At the r²SCAN+rVV10 level, cubic Yb₄AuGa₃ in Im3̄m shows an energy of formation of -0.70 eV/atom.

According to r2SCAN meta-GGA, orthorhombic YNiAl₂ in Cmcm has an energy of formation of -0.68 eV/atom.

At the r2SCAN meta-GGA level, LiAl3O(BO4)(BO3) in P21/m shows an energy of formation of -2.96 eV/atom.

At the r2SCAN meta-GGA level, hexagonal Li₃(SO₄)I in P6₃mc shows an energy of formation of -1.84 eV/atom.

At the r2SCAN meta-GGA level, Ba2ScO2(BO3) in Pnma shows an energy of formation of -3.21 eV/atom.

Experimentally, UPb3 (Pm-3m) has a formation enthalpy of -80.01 kJ/mol (298 K, direct reaction). According to r2SCAN meta-GGA, UPb3 in Pm-3m has an energy of formation of -0.14 eV/atom.

At the r²SCAN+rVV10 level, trigonal BaSnPoO₆ in P312 shows an energy of formation of -1.77 eV/atom.

According to r2SCAN meta-GGA, orthorhombic EuNi₂Ga₃ in Cmcm has an energy of formation of -0.55 eV/atom.

At the r2SCAN meta-GGA level, orthorhombic YScAl₂O₆ in Pmc2₁ shows an energy of formation of -3.58 eV/atom.

According to r²SCAN+rVV10, rhombohedral BaPb(BO₃)₂ in R3̄ has an energy of formation of -2.37 eV/atom.

At the r2SCAN meta-GGA level, tetragonal ScNbO₄ (scandium niobate) in I4₁md shows an energy of formation of -3.32 eV/atom.

At the r²SCAN+rVV10 level, tetragonal Na₂WS₄ in I4̄2m shows an energy of formation of -0.94 eV/atom.

At the r2SCAN meta-GGA level, trigonal MoAlB₄ in P3̄m1 shows an energy of formation of -0.16 eV/atom.

At the r2SCAN meta-GGA level, trigonal MgScW₃N₆ in P3̄1m shows an energy of formation of -1.07 eV/atom.

At the r2SCAN meta-GGA level, orthorhombic Ba₃AlP₃ in Cmce shows an energy of formation of -1.24 eV/atom.

At the r2SCAN meta-GGA level, Ba2Pt2SiAs in P21 shows an energy of formation of -1.14 eV/atom.